Calculations on Ti2WNiSi4 (Pm) with PBEsol yield a density of states within about 0.2 eV of the Fermi level of 0.495 states/eV per atom. With LDA, we obtain for rhombohedral Y3InN4 (R-3m, #166) (uniaxial strain ε = -2.4% along [0001]) an energy relative to the unstrained cell of 7.556 meV/atom and a uniaxial stress, positive in tension of -6.894 GPa. With r²SCAN, we obtain for orthorhombic Nb2CuAl (Pmmm, #47) ((001) plane strained biaxially by +2%, remaining dimensions unchanged) a lowest optical phonon at the zone centre (negative if imaginary) of 104.3 cm⁻¹. With HSE06@PBE, we obtain for monoclinic TaNbO5 (Pm, #6) ((001) biaxial strain, ε = +2%) a theoretical band gap of 3.39 eV. Calculations on monoclinic La4C2N5 (C2/m, #12) (keeping the La4B2N5 lattice) with PBEsol yield a density of states within about 0.4 eV of the Fermi level of 0.289 states/eV per atom. With vdW-DF-cx, we obtain for monoclinic TiTaRu2Si4 (P2/m, #10) (keeping the TiTaNi2Si4 lattice) a theoretical band gap of 0.00 eV. With MACE-MPA-0+D3(BJ) (machine-learned potential), we obtain for monoclinic Sc2InAlN4 (P2/m, #10) ((001) biaxial strain, ε = -0.5%) a volume of 10.7 Å³ per atom. With PBEsol, we obtain for cubic perovskite KTaO3 ((111) plane strained biaxially by +2.4%, remaining dimensions unchanged) (remark: doubtful: the result may have an error that comes from the set-up or the analysis) an electron effective mass of 0.41 electron masses. Measurements on unstrained KTaO3 (perovskite, Pm-3m) find an electron mass of 0.69 m_e. With GW (G₀W₀@PBE), we obtain for reidite (ZrSiO4) (I41/a) a theoretical band gap of 6.19 eV. When ZrSiO4 (amorphous) is measured, the band gap is 6.0 eV. Calculations on trigonal YAlP2 (P3m1, #156) with PBE (remark: without LO-TO splitting) yield a highest zone-center phonon of 393 cm⁻¹. Calculations on ZrSi2O6 (C222) with PBEsol (remark: doubtful) yield a hole mass (harmonic mean over directions) of 1.944 m_e. With PBEsol, we obtain for ZnGeSi2P4 (I-4) a density of states within about 0.2 eV of the Fermi level of 0.252 states/eV per atom. With LDA, we obtain for tetragonal BaPbHf2O6 (P4/mmm, #123) a volume of 13.8 Å³ per atom. With PBE+U, we obtain for Eu6Hf3Zr2S16 (I4/mmm) a magnetic moment of 1.56 μB per atom. Calculations on tetragonal Zr4CrN5 (I4/m, #87) with SevenNet-l3i5 (machine-learned potential) yield a lowest optical phonon at the zone centre (negative if imaginary) of -129.5 cm⁻¹. With PBEsol, we obtain for monoclinic Sc2InAl2N5 (C2/m, #12) an electron effective mass of 0.45 electron masses. Calculations on rhombohedral Al4C3 ((11-20) biaxial strain, ε = +2.4%) with PBE yield a volume of 12.1 Å³ per atom. When unstrained Al4C3 (R-3m) is measured, the volume is 11.42 Å³/atom (diffraction). Calculations on Ir2PtNi (P3m1) with LDA yield a density of states within about 0.2 eV of the Fermi level of 1.462 states/eV per atom and a mean Fermi velocity of 3.164 10⁵ m/s. With LDA, we obtain for Ni2WSn (Fm-3m) (on the lattice of Ni2MnSn) a magnetic moment of 0.00 μB per atom. With PBE, we obtain for orthorhombic SnGeO4 (Cmmm, #65) ((001) biaxial strain, ε = -1%) (remark: without LO-TO splitting) a highest zone-center phonon of 762 cm⁻¹. Calculations on tetragonal Pb2RuTiO6 (I4/m, #87) with SCAN yield a density of states within about 0.2 eV of the Fermi level of 0.229 states/eV per atom, a spin polarisation near the Fermi level of -100 % and a largest spin moment on one atom of 1.392 μB. Calculations on AuCu3-type YSn3 (uniaxially strained by -3.6% along [111], zero transverse strain) with r²SCAN (remark: without LO-TO splitting) yield a highest zone-center phonon of 168 cm⁻¹. Calculations on tetragonal Mg2Al5 (I4/mmm, #139) with SevenNet-l3i5 (machine-learned potential) yield a shear modulus (Hill average) of 10.35 GPa, a Young's modulus (Hill average) of 29.27 GPa, an elastic constant C11 of 70.02 GPa, an elastic constant C12 of 53.10 GPa, an elastic constant C13 of 46.95 GPa and an elastic constant C33 of 78.46 GPa. Calculations on cubic Y2O3 (Ia-3, #206) (keeping the In2O3 lattice) with mBJ yield a hole mass (harmonic mean over directions) of 2.886 m_e.